First-principles data

At the PET-OMAD-S (machine-learned potential) level, CrWO6 (I4/mmm) (at 7.5 GPa) shows a volume of 12.2 Å^3/atom.
According to MACE-MPA-0 (machine-learned potential), AlB2-type TaB2 (remark: without LO-TO splitting) has a highest Γ-point phonon frequency of 740 1/cm.
At the PBEsol level, Pd2Ca (Fd-3m) (on the lattice of BaPd2) shows a wavenumber of the lowest-lying optical phonon at the Brillouin zone centre (negative if imaginary) of 69.61 1/cm.
At the PBEsol level, Sn2Ni3Mn3 (Amm2) (+2.4% biaxial strain in the (001) plane) shows a longest Ni–neighbour distance in the first coordination sphere of 2.842 Å and a lattice strain perpendicular to the (001) planes of -2.248 %.
According to PBE, MnSrSO2 (P4/mmm) has an electronic density of states near the Fermi level (within about 0.4 eV) of 0.302 states/eV per atom and a largest local magnetic moment (spin contribution) of 2.617 μB.
At the PBE level, Ag5Eu (P6/mmm) (+1% biaxial strain in the (0001) plane) shows a net magnetic moment μ of 1.19 μB/atom.
At the LDA level, CdCl2-type NiCl2 shows a largest local magnetic moment (spin contribution) of 1.345 μB. As measured, NiCl2 (R-3m) has an ordered moment of 2.11 μB (for Ni).
At the B3LYP level, NaCl-type KBr shows a calculated direct band gap of 5.882 eV. As measured, it has a band gap of 7.4 eV.
At the PBE level, Mg2GeSiO6 (Cc) (+1.2% uniaxial strain along [010]) shows a calculated direct band gap of 3.566 eV.
At the LDA level, ZrSiC2 (P3m1) (-0.8% biaxial strain in the (0001) plane) shows a conduction-band effective mass of 0.68 m0.
At the MACE-MPA-0 (machine-learned potential) level, ZrAl2SrO6 (R32) (remark: without LO-TO splitting) shows a highest Γ-point phonon frequency of 766 1/cm.
At the LAK level, fcc Ir shows a volume of 14.6 Å^3/atom. Measurements on it find a volume of 14.15 Å³/atom (diffraction).